dicobalt boride (space group #70) was studied in r²SCAN, where its maximum local magnetic moment equals 1.47 μ_B, its net magnetization equals 1.24 T, its Fermi-level spin polarization magnitude equals 59 % and its energy change from FM to the most stable non-FM ordering equals 61 meV per magnetic atom. As measured, Co2B (Al2Cu type, I4/mcm) has a saturation moment per atom of 0.507 μB (bulk magnetic measurements). As measured, Co2B (tetragonal CuAl2-type, I4/mcm) has an ordered moment of 0.8 μB (for Co). Ba₄ThSb₂Se₃ (space group #160) was studied in r2SCAN+rVV10, where its density ρ equals 5.68 g cm⁻³ and its atomization energy per atom equals 4.79 eV/atom. RbMgBi (space group #129) was studied in PBE, where its calculated E_g (direct) equals 0.34 eV. Within r²SCAN, GdAgGe (space group #186) is found to have a ΔH_f of -0.6 eV/atom.